Task: estimate the DFT (PBEsol) result for CuPd (R-3m, #166).
Answer: polarization-averaged intraband plasma energy 5.936 eV, ab-plane unscreened plasma frequency 5.949 eV, ħω_p,c 5.908 eV, orientationally averaged ρλ figure of merit 8.948 10⁻¹⁶ Ω m², in-plane ρλ product 8.917 10⁻¹⁶ Ω m² and ρλ figure of merit for c-axis transport 9.009 10⁻¹⁶ Ω m²

Task: estimate the DFT (PBE) result for Pd (Fm-3m).
Answer: polarization-averaged intraband plasma energy 7.439 eV and orientationally averaged ρλ figure of merit 4.128 10⁻¹⁶ Ω m²
As measured, Pd (Fm-3m) has a plasma energy of 5.46 eV (Drude fit by eye to infrared optical constants).

Q: What does DFT (PBE) give for rhodium aluminide (R-3m, #166)?
A: The polarization-averaged intraband plasma energy is 4.855 eV, the ab-plane unscreened plasma frequency is 4.853 eV, the ħω_p,c is 4.859 eV, the orientationally averaged ρλ figure of merit is 17.00 10⁻¹⁶ Ω m², the in-plane ρλ product is 17.03 10⁻¹⁶ Ω m² and the ρλ figure of merit for c-axis transport is 16.93 10⁻¹⁶ Ω m².

Q: What does RPBE give for Pt (Fm-3m)?
A: The polarization-averaged intraband plasma energy is 8.809 eV and the orientationally averaged ρλ figure of merit is 3.506 10⁻¹⁶ Ω m².
In the lab, it shows a plasma energy of 5.15 eV (Drude fit by eye to infrared optical constants).